Formula, Symmetry, lab value, Theory, Remark, E_form [eV atom⁻¹]
CaNiMnGe2, "I-4m2, No. 119", -, r2SCAN, -, -0.51
NbNi4, I4/m, -, LDA, doubtful: it includes the strain energy of another functional's geometry, -0.24
LaAuSe2, Pnnm, -, LDA+SOC, doubtful: it includes the strain energy of another functional's geometry, -1.16
TlNbO4, "Pnc2, No. 30", -, PBEsol, -, -1.87
BaPtZn3, "I4mm, No. 107", -, r2SCAN, -, -0.46
trigonal dilithium hexafluorozirconate, -, -, r2SCAN, -, -3.69
VRuNi, P-6m2, -, r2SCAN+rVV10, -, -0.08
ZrRhSi, "Pnma, No. 62", -, r2SCAN, -, -1.16
Ca3PbSe4, "Pmmm, No. 47", -, HSE06, -, -1.80
LiTiNO, "Pmmn, No. 59", -, SevenNet-l3i5+D3(BJ) (machine-learned potential), -, -2.14
gamma-trisilicon tetranitride, "Fd-3m, No. 227", "formation enthalpy -776 kJ/mol (powder, oxide melt drop solution calorimetry)", MS1, -, -0.97
VPtS3Te, "P3m1, No. 156", -, SCAN, doubtful: it includes the strain energy of another functional's geometry, -0.64
Ca3Cu2Zn2P4, "P-3m1, No. 164", -, LDA, doubtful: it includes the strain energy of another functional's geometry, -0.84
Na3Tl2Br5, "C2/m, No. 12", -, BEEF-vdW, -, -1.46
Cs3La3Te2S4, "P1, No. 1", -, vdW-DF, doubtful: it includes the strain energy of another functional's geometry, -1.98
ZrTiWSi6, "P2, No. 3", -, AM05, -, -0.61
Ti4InMgC2, "P-6m2, No. 187", -, SCAN, -, -0.70
Zr4TiIn, "P4/mmm, No. 123", -, PBEsol, -, -0.10
MoTa2VC3, "R3m, No. 160", -, HSE06, -, -0.51
CoPSe (cobalt phosphoselenide), "P213, No. 198", -, LDA, doubtful: it includes the strain energy of another functional's geometry, -0.51
Ti2Cr2CN, "Imma, No. 74", -, r2SCAN+rVV10, -, -0.93
ordered CsLaS0.5Se1.5, "P3m1, No. 156", -, vdW-DF-cx, -, -2.02
LaNiSb, "F-43m, No. 216", -, PBEsol, -, -0.88
Al3GaGeO8, "Cm, No. 8", -, SevenNet-l3i5 (machine-learned potential), -, -2.47
SnZnS2, "C2, No. 5", -, HSE06, doubtful: it includes the strain energy of another functional's geometry, -0.56
YFe2Ga2C, "P4/mmm, No. 123", -, rMS-RPBEl, -, -0.33
AlPSeS2, C2/m, -, PBEsol+D3(BJ), doubtful: it includes the strain energy of another functional's geometry, -0.46
PdNiGeSi, "Pmc21, No. 26", -, PBEsol, -, -0.50
Mg6SSe5, C2/m, -, PBEsol, -, -1.30
HfMn2Cu2Zn, "Imm2, No. 44", -, r2SCAN, "doubtful: a missing or small moment may come from starting with too little spin, or none", 0.15
HgHfO3, "R-3c, No. 167", -, r2SCAN+rVV10, -, -2.43
ordered Cs0.5Rb0.5MgSb, "P4mm, No. 99", -, r2SCAN, -, -0.73